According to r²SCAN+D3(BJ)-ATM, AgAlS2 (silver aluminum disulfide) in P-4m2, tetragonal (at 0.5 GPa) (remark: without LO-TO splitting) has a highest zone-center phonon frequency of 477 cm⁻¹. According to GW (G0W0 from r²SCAN), In4AlAs4Sb in R3m, rhombohedral (+0.75% shear strain between [1-100] and [11-20]) (remark: doubtful: the result may have an error that comes from the set-up or the analysis) has a calculated smallest direct gap of 0.520 eV. At the r2SCAN level, Ti2IrAl2 intermetallic in P-1, triclinic shows a volume of 15 Å³ per atom. At the TM level, ZrRu2In intermetallic in Fm-3m, cubic shows a density of states within about 0.2 eV of the Fermi level of 1.062 states/eV per atom and a mean Fermi velocity of 2.887 10⁵ m/s. At the PET-MAD-S 1.6 (machine-learned potential) level, the rubidium mercury bismuth fluoride RbHgBiF6 in P312, trigonal shows a shear modulus (Hill average) of 6.43 GPa, a Young's modulus (Hill average) of 17.69 GPa, an elastic constant C11 of 47.40 GPa, an elastic constant C12 of 36.77 GPa, an elastic constant C13 of 16.72 GPa and an elastic constant C33 of 19.01 GPa. At the HSE06 level, NaAlSe2S in Cm, monoclinic shows a mean electron effective mass of 0.17 electron masses. In the lab, CdSe (P63mc) shows a = 4.3, c = 7.002 Å (wurtzite) and a density of 5684 kg/m³ (hexagonal, single crystal, 298 K). At the r2SCAN level, wurtzite cadmium selenide shows a lattice constant a of 4.343 Å, a lattice constant c of 7.083 Å, a density of 5.492 g/cm³, a mean distance to the nearest neighbour of 2.657 Å, a shortest distance from Cd to its first shell of neighbours of 2.657 Å and a longest distance from Cd to its first shell of neighbours of 2.663 Å. At the PBEsol level, Ag2Te2Se in C2/m, monoclinic (+1.2% shear strain between [100] and [010]) shows a lowest optical phonon at the zone centre (negative if imaginary) of 45.29 cm⁻¹. When Mo3Ge (Pm-3n) is measured, the Debye temperature is 510 K (polycrystal, calorimetric, low-temperature specific heat). According to PBEsol, A15 Mo3Ge has a Poisson's ratio (Hill average) of 0.286, a longitudinal speed of sound in a polycrystal of 6.529 km/s, a transverse speed of sound in a polycrystal of 3.575 km/s and an elastic Debye temperature of 483.4 K. According to PBEsol, PdInSn in P42/mmc has a resistivity at 300 K of 10 μΩ cm. At the PBEsol level, CaZnSn intermetallic in P63/mmc, hexagonal shows a formation energy of -0.5 eV per atom. According to LAK, Sn2Si3C4Ge in P3m1, trigonal has a density of states within about 0.2 eV of the Fermi level of 0.082 states/eV per atom. At the PBEsol level, GaAl5As6 in P-4m2 (remark: without LO-TO splitting) shows a highest zone-center phonon frequency of 386 cm⁻¹. According to HSE06+D3(BJ), the strontium bismuth oxide SrBi2O4 in R-3m, rhombohedral (+1.5% uniaxial strain along [11-20]) has a calculated smallest direct gap of 3.663 eV. According to LDA, the titanium chromium selenide Ti5CrSe6 in P-31m, trigonal (remark: doubtful: it includes the strain energy of another functional's geometry) has an energy of mixing from TiSe and CrSe in the P63/mmc structure of 20.64 meV/atom. At the B3LYP level, CN6O in Pnma, orthorhombic shows a calculated smallest direct gap of 5.324 eV. When unstrained LaInO3 (Pnma) is measured, the volume is 13.97 Å³/atom (295 K, diffraction). At the PBEsol level, LaInO3 (lanthanum indate) in P63/mmc, hexagonal (-3% uniaxial strain along [11-20]) shows a volume of 15 Å³ per atom. According to Stillinger-Weber (force field), the cadmium mercury zinc sulfide CdHgZn2S4 in P-42m, tetragonal (+3.6% shear strain between [110] and [001]) has an energy relative to the unstrained cell of 2.451 meV/atom and a shear stress of 1.027 GPa. According to WC, VSe (vanadium monoselenide) in P63/mmc, hexagonal (-2% uniaxial strain along [0001]) (remark: not the ground state) has a density of states within about 0.2 eV of the Fermi level of 0.920 states/eV per atom, a mean Fermi velocity of 2.419 10⁵ m/s, a spin polarisation near the Fermi level of 57.28 % and a largest spin moment on one atom of 2.189 μB. At the LDA+SOC level, Ga2NSb in Pmc21 (+2.4% uniaxial strain along [100]) shows a density of states within about 0.2 eV of the Fermi level of 0.167 states/eV per atom. According to PBEsol, Ta3HfW2 intermetallic in P4/mmm, tetragonal has a bulk modulus of 205 GPa. According to PBEsol, NaIn3As2Te2 in P-4m2, tetragonal (remark: without LO-TO splitting) has a highest zone-center phonon frequency of 217 cm⁻¹. At the OFR2 level, the titanium zinc antimonide Ti2ZnSb3 in P-4m2, tetragonal shows a density of states within about 0.2 eV of the Fermi level of 0.636 states/eV per atom. At the HISS level, AuLi3 in Pm-3m shows a calculated band gap of 0.0 eV.